Simulation summary

crystal; symmetry; case; method; remark; calculated E_g [eV]; lab value
antimony sulfide iodide; Pnma; -; HSE06@PBE; -; 2.23; band gap = 1.9 eV (powder, room-temperature diffuse reflectance)
Hf2CN(100); C2/m; slab thickness = 9.7 Å; GGA-PBEsol; -; 0.00; -
V2TiHfO8; C222; -; GGA-PBEsol; -; 0.00; -
Pt2LaSi2(110); P4/nmm; slab thickness = 4.3 Å; GGA-PBEsol; -; 0.00; bulk Pt2LaSi2 (CaBe2Ge2 type, P4/nmm): band gap = 0 eV (a metal, no gap)
PbZrSr2O6; P4/mbm; -; GGA-PBE; -; 1.19; -
Hf3ZrO8; P1; -; GGA-PBEsol; -; 4.09; -
ordered Cd0.25Mg0.75O; Amm2; -; PBE0; -; 3.91; -
zinc-blende GaN; F-43m; -; HSE06@PBE; -; 2.75; band gap = 3.28 eV (zincblende)
wurtzite InP; P63mc; (10-10) surface, 3.6 Å film; HSE06@PBE; -; 2.50; InP (P63mc): band gap = 1.42 eV (nanostructure, 300 K, photoluminescence)
alpha-germanium monoselenide; Pnma; nanosheet, 1-layer; HSE06@PBE; -; 1.51; GeSe (Pnma): band gap = 1.26 eV (nanostructure, 4 layers, diffuse reflectance)
ScNbSi2; Pmn21; (100) surface, 3.7 Å film; HSE06; doubtful: the step to a band edge, which was taken from another method's bands, may not hold here; 0.24; -
Li3AgPCl; R3m; (11-20) surface, 10.6 Å film; HSE06@PBE; -; 2.29; -